ThB2O5 (C2/c): theory against experiment

Volume. Calculations give 12.71 Å³/atom with r2SCAN meta-GGA and 12.58 Å³/atom with r2SCAN0. Measurements give 12.59 Å³/atom (diffraction).